Calculated properties

r2SCAN gives Y2Zr2N3 in #166 a bulk modulus K of 144 GPa.
r2SCAN gives Ta2CuGa3 in #194 a bulk modulus K of 182 GPa.
PBEsol gives Fe3Al2Si3 in #2 a bulk modulus K of 186 GPa. In experiments on it, the bulk modulus is 152 GPa (polycrystal, 98% dense, ultrasonic sound velocities).
r2SCAN gives Ta6C3N in #146 a bulk modulus K of 302 GPa.
r2SCAN gives Ca2MnTaO6 in P-1 a bulk modulus K of 164 GPa.
r2SCAN gives TbPt2Cu3 in #191 a bulk modulus K of 157 GPa.
r2SCAN predicts that CuMgF5 in #15 has a bulk modulus K of 90 GPa.
r2SCAN gives LiPdCu in P4mm a bulk modulus K of 94 GPa.
r2SCAN+rVV10 predicts that CuAlSnSe4 in #82 has a bulk modulus K of 42 GPa.
r2SCAN+rVV10 predicts that Nb3SeS3 in #11 has a bulk modulus K of 94 GPa.
r2SCAN+rVV10 predicts that HfTiN2 in P4/mmm has a bulk modulus K of 288 GPa.
r2SCAN+rVV10 gives SnHPO4 in #14 a bulk modulus K of 33 GPa.
r2SCAN gives ScGa3S6 in R-3 a bulk modulus K of 72 GPa.
r2SCAN+rVV10 predicts that In4Se3S in P63/mmc has a bulk modulus K of 28 GPa.
r2SCAN predicts that Y4Ga2O9 in #14 has a bulk modulus K of 135 GPa.
r2SCAN gives Ta2Fe3Ga in #194 a bulk modulus K of 188 GPa.